| crystal | symmetry | case | method | remark | result | experiment |
|---|---|---|---|---|---|---|
| Cs2IBr | Fm-3m | - | PBEsol | without LO-TO splitting | highest zone-center phonon frequency 70 cm-1 | - |
| Hf5Co4Ni | P4/mmm | - | PBEsol | - | volume 15 Å³/atom | - |
| ReS4W | P-3m1, No. 164 | at the lattice parameters of TaWS4 | LDA | - | net magnetic moment 0.0 μB/atom | - |
| ordered In0.25Ga0.75Se0.75S0.25 | P3m1, No. 156 | ε_biax = +1.6% in the (0001) plane | LDA | - | volume 24 Å³/atom | - |
| ZrNBr | - | sheet | PBEsol | - | hole mass (harmonic mean over directions) 1.593 m_e | - |
| Al4Cu2IrNi3 | P3m1, No. 156 | - | PBE | - | density of states within about 0.2 eV of the Fermi level 0.515 states/eV per atom | - |
| Ag5O6Pb2 | P-31m, No. 162 | uniaxial ε_[0001] = -3.6%, ε_⊥ = 0 | PBE | - | mean distance to the nearest neighbour 2.149 Å; shortest distance from Ag to its first shell of neighbours 2.093 Å; longest distance from Ag to its first shell of neighbours 2.288 Å | - |
| InGaSb2 | P3m1 | - | LDA | doubtful | shear modulus (Hill average) 24.09 GPa; Young's modulus (Hill average) 62.20 GPa; elastic constant C11 81.89 GPa; elastic constant C12 37.31 GPa; elastic constant C13 26.17 GPa; elastic constant C33 103.4 GPa | - |
| bismuth sulphide | R-3m, No. 166 | ε_biax = -1.5% in the (0001) plane | r2SCAN+D3(BJ) | without LO-TO splitting | highest zone-center phonon frequency 281 cm-1 | - |
| Ru3Ta | Pm-3m, No. 221 | - | PBE | - | elastic constant C44 177.8 GPa; Poisson's ratio (Hill average) 0.298; longitudinal speed of sound in a polycrystal 5.864 km/s; transverse speed of sound in a polycrystal 3.143 km/s; elastic Debye temperature 425.3 K | - |
| Al5N6Sc | C2/m, No. 12 | - | HSE06 | - | calculated band gap 4.0 eV | - |
| Si4Ta3Zr | Pmm2, No. 25 | - | PBE | - | formation energy -0.3 eV/atom | - |
| CaHgOS | P63mc | -1.6% biaxial strain in the (0001) plane | PBEsol | - | volume 19 Å³/atom | - |
| Cd2MnVO6 | Cmcm | - | PBE+U | - | largest spin moment on one atom 1.880 μB | - |
| ordered Zr0.75Hf0.25O2 | P-4m2, No. 115 | ε_biax = -2% in the (001) plane | HSE06@PBE | - | calculated smallest direct gap 6.348 eV | - |
| Ca2HgSb | Fm-3m, No. 225 | - | PBEsol | - | density of states within about 0.2 eV of the Fermi level 0.749 states/eV per atom; mean Fermi velocity 5.678 10⁵ m/s; shear modulus (Hill average) 13.72 GPa; Young's modulus (Hill average) 36.99 GPa; elastic constant C11 49.93 GPa; elastic constant C12 35.93 GPa | - |
| Ga3B3N5As | P3m1 | -0.75% biaxial strain in the (0001) plane | r2SCAN+rVV10 | - | calculated band gap 0.0 eV | - |
| hexagonal InGaO3 | P63/mmc | +3% uniaxial strain along [0001], other dimensions held | MACE-MPA-0+D3(BJ) (machine-learned potential) | - | energy relative to the unstrained cell 8.010 meV/atom; uniaxial stress, positive in tension 7.028 GPa | - |
| rhombohedral Sb | R-3m | -1% biaxial strain in the (0001) plane | PBE+D3 | without LO-TO splitting | highest zone-center phonon frequency 147 cm-1 | unstrained Sb (R-3m): highest zone-centre phonon 150.8 cm⁻¹ (single crystal, 290 K, femtosecond pump-probe reflectivity) |
| NaO8Ta3 | Pmmn, No. 59 | - | PBE | doubtful: it includes the strain energy of another functional's geometry | formation energy -2.8 eV/atom | - |
| copper(I) gallium oxide | R3m, No. 160 | ε_biax = +3% in the (0001) plane | PBEsol | - | lattice constant a 3.344 Å; lattice constant c 15.10 Å; density 5.627 g/cm³; mean distance to the nearest neighbour 1.921 Å; shortest distance from Cu to its first shell of neighbours 1.978 Å; longest distance from Cu to its first shell of neighbours 1.978 Å | unstrained CuGaO2 (R-3m): density 6.034 g/cm³ (X-ray) |
| GaSiZn2 | Fm-3m, No. 225 | at 8 GPa | MACE-MPA-0 (machine-learned potential) | - | volume 15 Å³/atom | - |
| Au2CuInSn4 | P2/m, No. 10 | - | WC | - | density of states within about 0.2 eV of the Fermi level 0.426 states/eV per atom | - |
| ordered K0.5Li0.5TaO3 | Cmmm, No. 65 | - | SevenNet-l3i5 (machine-learned potential) | - | formation energy -2.6 eV/atom | - |